Calculated properties

Within DFT-PBEsol, ordered Al2S2Se0.5Te0.5 (space group C2/m) (at the lattice parameters of Ga4S4SeTe) is found to have a mean nearest-neighbour distance of 2.371 Å and a mean bond length between the Al site and its 5 nearest neighbours of 2.527 Å.
potassium monouranate (space group I4/mmm) was studied in r²SCAN+rVV10+SOC, where its computed direct gap E_g,dir equals 1.917 eV.
iron hemiboride (space group I4/mcm) (biaxial ε_∥ = +1.2%, (001) plane) was studied in r²SCAN+rVV10 (remark: doubtful), where its cell volume per atom equals 9 Å³/atom. Experiment gives unstrained Fe2B (I4/mcm) a volume of 9.24 Å³/atom (diffraction).
Within DD-RSH-CAM, Fr2NiH4 (space group I4/mmm) (at 4.5 GPa) is found to have a computed VBM–CBM gap of 4.3 eV.
Within r²SCAN-L, SnMoSSe3 (space group Pm) (remark: doubtful: it includes the strain energy of another functional's geometry) is found to have a heat of formation of -0.4 eV per atom.
Pb2AsP (space group Amm2) was studied in BEEF-vdW, where its DOS within ~0.4 eV of E_F equals 0.388 states/eV per atom.
Within hybrid DFT (HSE06), the Mn-Co-Sn compound MnCo2Sn (space group Fm-3m) (+3% uniaxial deformation along [110], cell otherwise fixed) (remark: doubtful: the cells may be in different spin or electronic states, so their differences needn't come from the stated change) is found to have a DOS within ~0.2 eV of E_F of 0.471 states/eV per atom, a spin polarisation of the electronic states near the Fermi level of -42.88 % and a max. atomic spin moment m_s of 3.844 μ_B. As measured, unstrained MnCo2Sn (L2_1, Fm-3m) has an ordered moment of 4 μB (for Mn).
the Co-Pd compound Co5Pd4 (space group I4/mmm) was studied in DFT (r2SCAN), where its cell volume per atom equals 13 Å³/atom.
TiCrAs2 (space group Pmc21) was studied in WC, where its net magnetization equals 0.6 μ_B/atom.
Within HSEsol+SOC, calcium silver germanide (CaAg6Ge2) (space group P4/mmm) (at the lattice parameters of CaAg6Sn2) is found to have a DOS within ~0.2 eV of E_F of 0.229 states/eV per atom.
uranium vanadium carbide (UVC2) (space group Pnma) (+1.5% [001] uniaxial strain) was studied in DFT-PBEsol, where its DOS within ~0.4 eV of E_F equals 0.935 states/eV per atom, its E_strained − E_unstrained equals 2.920 meV/atom and its stress along the uniaxial loading direction (positive for tension) equals 5.384 GPa.
Within PBEsol+SOC, Gd2CN2O2 (space group P-3m1) is found to have a net magnetization of 2.0 μ_B/atom.
Pb3SnSeTe3 (space group R3m) was studied in DFT (LDA), where its heat of formation equals -0.4 eV per atom.
barium molybdenum oxide (Ba3MoO6) (space group C2/m) was studied in hybrid DFT (HSE06), where its lattice parameter a equals 10.48 Å, its cell length b equals 6.089 Å, its cell parameter along the c axis equals 6.280 Å, its ρ_calc equals 5.992 g/cm³, its mean nearest-neighbour distance equals 2.135 Å and its ∠(a, c) of the conventional cell equals 123.3 degrees.
Within hybrid DFT (HSE06), calcium lanthanum selenide (CaLaSe2) (space group P4/mmm) (remark: without LO-TO splitting) is found to have a highest optical phonon frequency at Γ of 190 cm-1.
Within DFT (r2SCAN), MgZnSiAl2 (space group I4mm) (+3% uniaxial strain along [110], other dimensions held) is found to have a mean nearest-neighbour distance of 2.559 Å, a shortest Mg–neighbor distance in the first coordination shell of 3.020 Å and a distance from Mg to its farthest first-shell neighbor of 3.538 Å.
YSc2ZnN (space group P4/mmm) was studied in LDA+U+SOC, where its DOS within ~0.2 eV of E_F equals 0.875 states/eV per atom.
Within PBEsol+D3(BJ), C6H12N2S4 (space group P-1) (remark: doubtful) is found to have an electron band mass of 0.55 mₑ.
the Ti-In compound Ti5In3 (space group Cmmm) (at the lattice parameters of Ti5Mg3) was studied in DFT-PBEsol, where its DOS within ~0.2 eV of E_F equals 1.150 states/eV per atom, its VRH shear modulus G equals 53.55 GPa, its polycrystalline Young's modulus (Hill) equals 138.6 GPa, its Poisson's ratio (Voigt–Reuss–Hill average) equals 0.294, its longitudinal sound velocity v_l (polycrystalline) equals 5.218 km s⁻¹ and its aggregate shear-wave velocity V_S equals 2.817 km s⁻¹.
Y2Mo2O7 pyrochlore (at a pressure of 15 GPa) was studied in PBEsol+DMFT, where its computed VBM–CBM gap equals 0.0 eV.
strontium titanium osmium oxide (Sr2TiOsO6) (space group Fm-3m) was studied in PET-OMat-S (machine-learned potential), where its longitudinal sound velocity v_l (polycrystalline) equals 6.547 km s⁻¹, its aggregate shear-wave velocity V_S equals 3.502 km s⁻¹ and its Debye temperature from elastic constants equals 502.2 K.
Within SevenNet-0 (machine-learned potential), titanium tin tantalum oxide (TiSn2TaO6) (space group Fm-3m) is found to have a cell volume per atom of 13 Å³/atom.
Ta2HfS2Se4 (space group P3m1) was studied in r²SCAN+rVV10, where its DOS within ~0.2 eV of E_F equals 0.594 states/eV per atom.
KMn2Br7 (space group Cmmm) was studied in hybrid DFT (HSE06) (remark: not the ground state; doubtful), where its reciprocal of the direction-averaged inverse hole effective mass equals 0.805 mₑ.
the Pt-Cu-Sn compound PtCuSn6 (space group R-3) was studied in PET-OMAD-S (machine-learned potential), where its bulk modulus K equals 67 GPa.
Within DFT-PBEsol, the Co-Ni-Ag-Al compound Co2Ni2AgAl5 (space group P2/m) (at a pressure of 6 GPa) is found to have a DOS within ~0.2 eV of E_F of 0.497 states/eV per atom.
cesium gallium chloride (CsGaCl3) (space group Pm-3m) (initial structure: P1) was studied in DFT (r2SCAN), where its energy relative to the Pm-3m phase equals 0.00 meV/atom, its Poisson's ratio (Voigt–Reuss–Hill average) equals 0.298, its longitudinal sound velocity v_l (polycrystalline) equals 3.876 km s⁻¹, its aggregate shear-wave velocity V_S equals 2.079 km s⁻¹ and its Debye temperature from elastic constants equals 229.7 K.
Within M06-2X, ordered Rb0.5K0.5ClF6 (space group R-3) (biaxial ε_∥ = +2%, (11-20) plane) is found to have a computed direct gap E_g,dir of 7.509 eV.
strontium lead arsenide (SrPb2As2) (space group P-3m1) was studied in EV93, where its electron band mass equals 0.30 mₑ.
Within DFT-PBEsol, barium copper nickel fluoride (BaCuNiF6) (space group C2) (remark: doubtful: the gap is so narrow that the bands may be inverted) is found to have an electron band mass of 8.94 mₑ.
Within AM05, C3H9Br2IS (space group C2/c) (remark: doubtful: it includes the strain energy of another functional's geometry) is found to have a heat of formation of -0.2 eV per atom.
Within DFT (r2SCAN), PbCdS2 (space group P3m1) is found to have a lattice parameter a of 4.197 Å, a cell parameter along the c axis of 7.853 Å, a ρ_calc of 5.319 g/cm³ and a mean nearest-neighbour distance of 2.617 Å.